Computed values

ordered SnPtS$_{1.5}$Se$_{2.5}$ in Pm, no. 6, atomically thin sheet, 2-layer-thick film by r²SCAN+rVV10 (remark: doubtful) => ionization potential 6.0 eV
Cd$_2$MgS$_2$Se in P3m1, no. 156, (11-20)-oriented surface, thickness t = 8.4 Å by PBEsol+D3 => ionization potential 6.1 eV
ordered Cd$_{0.5}$Zn$_{0.5}$Te in R3m, no. 160, (11-20)-oriented surface, thickness t = 8.9 Å by PBE+D3 => ionization potential 5.2 eV
Sb$_2$Se$_3$ in Pnma, no. 62, atomically thin sheet, 1-layer-thick film by r²SCAN+D3(BJ) => ionization potential 5.3 eV; vs experimental value: Sb2Se3 (orthorhombic, Pbnm setting, Pnma): ionisation energy = 5.13 eV ((100) face, XPS valence band edge and secondary electron cut-off)
Sb4Te3S3, sheet by DFT (r2SCAN) => ionization potential 5.1 eV
AlB$_3$N$_4$, atomically thin sheet by MS2 => ionization potential 5.7 eV
BeMgO$_2$ in P3m1, no. 156, (11-20)-oriented surface, thickness t = 4.5 Å by HSE06@PBE => ionization potential 6.8 eV
ordered Sn$_{0.5}$Si$_{0.5}$O$_2$ in Cmmm, no. 65, (010)-oriented surface, thickness t = 6.4 Å by DFT (PBEsol) => ionization potential 7.6 eV
As$_2$Ga$_3$Sb in P3m1, no. 156, (11-20)-oriented surface, thickness t = 8.4 Å by LAK => ionization potential 5.0 eV
β-SnTe, (001)-oriented surface, thickness t = 6.3 Å by SCAN => ionization potential 3.8 eV
stishovite (SiO2) in P42/mnm, (110) surface, 6.0 Å film by PBE+D3 => ionization potential 8.1 eV; vs experimental value: SiO2 (amorphous): ionisation energy = 9.4 eV
O$_2$Sn in I-42d, no. 122, (110)-oriented surface, thickness t = 10.3 Å by DFT (PBE) => ionization potential 7.8 eV; vs experimental value: O2Sn (P42/mnm): ionisation energy = 7.9 eV (valence band maximum relative to vacuum)
GeS, atomically thin sheet by HSE06@PBE => ionization potential 5.5 eV
FPSrZn in P4/nmm, no. 129, (100)-oriented surface, thickness t = 4.0 Å by PBE0@PBE => ionization potential 5.4 eV
rhombohedral GeSe, atomically thin sheet, 2-layer-thick film by DFT-LDA (remark: doubtful) => ionization potential 5.6 eV; vs experimental value: GeSe (orthorhombic layered, Pnma): ionisation energy = 5.48 eV (XPS)
AlInN2 in R3m, (11-20) surface, 6.6 Å film by DFT (PBE) => ionization potential 5.3 eV
HgZnSeTe in P3m1, (11-20) surface, 4.3 Å film by DFT (PBEsol) => ionization potential 5.6 eV
ordered Cd$_{0.25}$Hg$_{0.25}$Zn$_{0.5}$S in P3m1, no. 156, (11-20)-oriented surface, thickness t = 3.9 Å by DFT (r2SCAN) => ionization potential 6.3 eV
HfNF in F-43m, (110) surface, 12.7 Å film by HSE06@PBE => ionization potential 5.8 eV
Hf$_2$Se$_6$Zr in C2/m, no. 12, atomically thin sheet, 1-layer-thick film by PBE+D3(BJ) => ionization potential 5.5 eV
Al$_2$As$_2$GaP in Imm2, no. 44, (010)-oriented surface, thickness t = 18.0 Å by DFT (PBE) => ionization potential 5.3 eV
MgO, (001)-oriented surface, thickness t = 6.3 Å by vdW-DF-cx => ionization potential 5.1 eV; vs experimental value: MgO (Fm-3m): ionisation energy = 6.7 eV (MIES)
BaCuP in P6$_3$/mmc, no. 194, (11-20)-oriented surface, thickness t = 8.2 Å by DFT-LDA => ionization potential 3.1 eV
ordered LiGa$_{0.5}$Al$_{0.5}$O$_2$ in C2/m, no. 12, (010)-oriented surface, thickness t = 4.3 Å by PBE+D3(BJ) => ionization potential 5.3 eV